DFT results

r²SCAN+rVV10 predicts that matlockite-type CaFCl (external pressure of 5 GPa) has a calculated smallest direct gap of 6.157 eV.

HSE06@PBE gives the magnesium cadmium zinc oxide MgCd$_{2}$ZnO$_{4}$ in Cm (external pressure of 5 GPa) a calculated smallest direct gap of 1.881 eV.

MACE-MPA-0+D3(BJ) (machine-learned potential) predicts that trigonal Se in P3$_{2}$21 (remark: doubtful: it relaxed to a cell whose proportions differ from the given one's by over 8%) has a V/N of 28.7 Å³/atom. As measured, it has a volume of 26.10 Å³/atom (diffraction).

PBEsol gives wurtzite CdS in P63mc (+2.4% biaxial strain in the (0001) plane, other dimensions held) (remark: doubtful) a static dielectric constant κ of 10.4. In the lab, unstrained CdS (P63mc) shows a static permittivity of 9.02 (single crystal, 300 K, component for shear acoustic mode).

SevenNet-l3i5 (machine-learned potential) predicts that Ba2SnMnO6 in P4/mmm (remark: not the ground state) has a C$_{44}$ of 84.74 GPa.

HSE06@PBE gives an isolated sheet of GeSe (in-plane strain: +1.5%, biaxial) a calculated band-gap energy of 1.38 eV.

PBEsol gives the gallium aluminum arsenide Ga$_{5}$AlAs$_{6}$ in Pmm2 an electron band mass of 0.04 m₀.

r²SCAN gives SrCaO2 in R-3m (at 4 GPa) a min. optical phonon freq. at Γ (imag. as negative) of 150.9 cm-1.

PBEsol gives the strontium aluminum lead oxide SrAl$_{2}$PbO$_{6}$ in P4/mmm (external pressure of 2 GPa) a calculated band-gap energy of 0.00 eV.

PBE predicts that intermetallic Ru$_{3}$Pt in Pmm2 (-0.8% [010] uniaxial strain) has a density of electronic states g(E) within roughly 0.2 eV on either side of the Fermi level of 1.065 states/eV per atom and a ⟨v$_{F}$⟩ of 3.859 10⁵ m/s.

GFN1-xTB (tight binding) predicts that zinc-blende GaN in F-43m has a v$_{t}$ (polycrystal) of 3.178 km/s and a Debye characteristic temperature from elastic data of 448.5 K. Measurements on GaN (P63mc) find a transverse speed of sound of 4.444 km/s (single crystal, average of measured single-crystal elastic constants) and a Debye temperature of 653 K (single crystal, from elastic constants, average of measured single-crystal elastic constants).

GFN1-xTB (tight binding) predicts that body-centered cubic Nb has a V/N of 19.1 Å³/atom. As measured, Nb (Im-3m) has a volume of 17.98 Å³/atom (diffraction).

PBEsol gives the potassium magnesium phosphide KMgP in P4/nmm (-4.5% biaxial (110) strain at constant perpendicular cell length) (remark: without LO-TO splitting) a top zone-centre optical mode of 364 cm-1.

PBE+U gives V$_{7}$FeO$_{12}$F$_{4}$ in Amm2 a V/N of 11.1 Å³/atom.

PBEsol predicts that ordered Mg$_{0.25}$Zn$_{0.75}$O in P3m1 has a V/N of 11.9 Å³/atom.

PBEsol gives InGaCdO4 in R3m a V/N of 12.7 Å³/atom.

PET-OMat-S (machine-learned potential) predicts that intermetallic Ni$_{4}$TiAl$_{3}$ in Im-3m has a V/N of 12.4 Å³/atom.

PBEsol gives ZrTaTi2Si4 in Pmmm (at 4 GPa) a density of electronic states g(E) within roughly 0.2 eV on either side of the Fermi level of 0.514 states/eV per atom.

PET-OMat-S (machine-learned potential) gives InGaAl2N4 in P-42m (-1% uniaxial strain parallel to [100]) a V/N of 12.1 Å³/atom.

HSE06@PBE predicts that ordered RuGe$_{0.75}$Si$_{0.25}$ in R3 (+2% equibiaxial strain in (0001)) (remark: doubtful: the k-points may have missed a band edge, or a crossing of bands) has a calculated band-gap energy of 0.20 eV.

PBE predicts that the barium titanium oxide BaTi$_{2}$O$_{5}$ in C2 has a calculated smallest direct gap of 2.703 eV.

PBE predicts that NbZrTi2Si4 in Pmmm (+1.6% uniaxial strain along [001]) has a density of electronic states g(E) within roughly 0.2 eV on either side of the Fermi level of 0.518 states/eV per atom.

PBEsol gives intermetallic Mo$_{7}$Ag in C2/m a density of electronic states g(E) within roughly 0.2 eV on either side of the Fermi level of 0.688 states/eV per atom.

PET-MAD-S 1.6 (machine-learned potential) gives Zr$_{2}$CN in Fd-3m an E − E(R-3m ordering) of 0.562 meV atom⁻¹.